Calculated properties

| Compound | Symmetry | Case | Theory | Remark | Result | experiment |
|---|---|---|---|---|---|---|
| BiAuTe | #12 | - | r²SCAN+rVV10 | - | E_form -0.02 eV/atom | - |
| Sr₈P₅F | #82 | - | r²SCAN+rVV10 | - | average volume per atom 27.4 Å^3/atom | - |
| RbNa3Hg | P21/m | - | r²SCAN+rVV10 | - | bulk modulus K 8 GPa | - |
| Sb₃TeS₆ | #11 | - | r²SCAN+rVV10 | - | magnetic moment 0.00 μ_B/atom | - |
| Zr₃₂C₃₁(100) surface | #221 | - | the study of adsorption in HSE06+D4 (starting from r²SCAN's structures) | - | ΔE_ads of H (HSE06-D4) -1.42 eV; ΔE_ads of Cl (HSE06-D4) -3.13 eV; HSE06+D4 adsorption energy difference (H minus Cl) 1.71 eV | - |
| NbS₃-I | - | - | r²SCAN+rVV10 | - | calculated band-gap energy 0.47 eV | band gap 1.0 eV (photoconduction edge) |
| CoNiGa₂ | #123 | - | r2SCAN | - | bulk modulus K 179 GPa | - |
| YFeAl₅ | #123 | neutral Fe vacancy (VFe), in the iron-rich limit | r2SCAN | - | defect formation energy 1.74 eV | - |
| YMoN₂ | #194 | - | r2SCAN | - | elastic shear modulus 66 GPa; Young's modulus of elasticity 181 GPa | - |
| PrNiZn | #189 | - | r2SCAN | - | E_form -0.33 eV/atom | - |
| Sn₁₆Sb(BF₄)₇F₂₈(001) surface | #8 | - | r²SCAN+rVV10 | perhaps lowered by a distortion | E_surf 0.17 J/m2 | - |
| Ba₂OI₂ | #72 | - | HSE06 | - | E_form -2.37 eV/atom | - |
| La2Pb3 | P-1 | - | r2SCAN | - | average volume per atom 31.9 Å^3/atom | - |
| Ta2PdSe5 | Cmcm | - | r²SCAN+rVV10 | - | E_form -0.79 eV/atom | - |
| BaNdCuTe₃(130) surface | #63 | - | r2SCAN | 4f levels left out | ionization potential 4.24 eV | - |
| ordered Mg₀.₈Cd₀.₂S | #160 | - | r2SCAN | - | average volume per atom 23.2 Å^3/atom | - |